tetragonal Zr₂Co (space group I4/mmm); PET-OMat-S (machine-learned potential); average volume per atom: 18.3 Å3/atom [observed: Zr2Co (I4/mcm): volume 18.62 Å³/atom (diffraction)]
monoclinic HgCdTe₂ (space group Cm); r²SCAN+D3(BJ)+SOC; average volume per atom: 34.5 Å3/atom
monoclinic Ca₄Cu₃AuGa₂ (space group Cm), -1% (001) biaxial strain; PET-MAD-S 1.6 (machine-learned potential); average volume per atom: 20.9 Å3/atom
tetragonal Y₃Ag₂In (space group P4/mmm); DFT-PBEsol; average volume per atom: 23.9 Å3/atom
FeZr2 (space group I4/mcm); PET-OMat-S (machine-learned potential); average volume per atom: 18.7 Å3/atom [observed: volume 19.01 Å³/atom (diffraction)]
monoclinic Sn₂Se₃S (space group C2); DFT-PBEsol; average volume per atom: 29.6 Å3/atom
tetragonal Cu₂HgI₄, ε_[001] = -1.5%, uniaxial; MACE-MPA-0+D3(BJ) (machine-learned potential); average volume per atom: 32.0 Å3/atom [observed: unstrained Cu2HgI4 (I-42m): volume 32.45 Å³/atom (diffraction)]
tetragonal Ir₄GeSi (space group P4mm); vdW-DF3-opt2; average volume per atom: 14.8 Å3/atom
tetragonal CaAuAg₃ (space group I4mm); hybrid DFT (HSE06); average volume per atom: 22.1 Å3/atom
Sr2SnPbSi (space group Pm), -1.2% biaxial strain in the (010) plane; r²SCAN+SOC; average volume per atom: 30.6 Å3/atom
rhombohedral Ni₂PtAg₃Bi₆ (space group R3̄), -1% (0001) biaxial strain; r²SCAN+SOC; average volume per atom: 23.1 Å3/atom
WTi4 (space group C2/m); DFT-PBEsol; average volume per atom: 16.2 Å3/atom
tetragonal BaCuAl₃ (space group I4mm); DFT-PBEsol; average volume per atom: 21.3 Å3/atom
GaAlPSb (space group Pmc21); DFT (r2SCAN); average volume per atom: 24.5 Å3/atom
orthorhombic CsRbLi₂I₄ (space group Imm2), -1% (100) biaxial strain; MACE-MPA-0 (machine-learned potential); average volume per atom: 42.4 Å3/atom
antifluorite K₂Te, ε_[001] = +3%, uniaxial; DFT (r2SCAN); average volume per atom: 46.3 Å3/atom [observed: unstrained K2Te (Fm-3m): volume 45.15 Å³/atom (diffraction)]
cubic TaNi₂Sn (space group Fm3̄m); DFT (r2SCAN); average volume per atom: 14.4 Å3/atom
tetragonal CdHg₃Te₄ (space group P4̄m2); PET-MAD-S 1.6 (machine-learned potential); average volume per atom: 35.5 Å3/atom
triclinic Al₄SeS₅ (space group P1); DFT-PBEsol; average volume per atom: 22.0 Å3/atom
tetragonal InSbS₂ (space group P4/mmm); MACE-MPA-0 (machine-learned potential); average volume per atom: 23.6 Å3/atom
orthorhombic Sn₅Ge₄Si (space group Imm2); DFT (LDA); average volume per atom: 27.8 Å3/atom
Be3MgTe4 (space group P-43m); hybrid DFT (HSE06); average volume per atom: 25.0 Å3/atom
tetragonal RbMgAgTe₂ (space group I4̄m2), ε_[001] = -0.5%, uniaxial; DFT (LDA); average volume per atom: 29.1 Å3/atom
cubic Nb₆RhAu (space group Pm3̄); PET-OMAD-S (machine-learned potential); average volume per atom: 17.0 Å3/atom
tetragonal CuAgBr₂ (space group P4̄m2); MS0; average volume per atom: 26.2 Å3/atom
orthorhombic Mo₃Al₅ (space group Cmmm); DFT-PBEsol; average volume per atom: 14.9 Å3/atom
tetragonal Ba₂CuAl₇ (space group P4̄m2); DFT-PBEsol; average volume per atom: 22.2 Å3/atom
rhombohedral AlN (space group R3m); GAM; average volume per atom: 10.6 Å3/atom [observed: AlN (P63mc): volume 10.43 Å³/atom (diffraction)]
orthorhombic TiIrRhPt (space group Pmmm), ε_[100] = +1.5%, uniaxial; PET-OMAD-S (machine-learned potential); average volume per atom: 14.2 Å3/atom
monoclinic Zr₅V (space group C2/m); HISS; average volume per atom: 22.2 Å3/atom
tetragonal MgGa₃ (space group I4/mmm); hybrid DFT (HSE06); average volume per atom: 18.4 Å3/atom
tetragonal CsKTeBr₄I₂ (space group I4̄m2); PET-OMAD-S+D3(BJ) (machine-learned potential); average volume per atom: 34.5 Å3/atom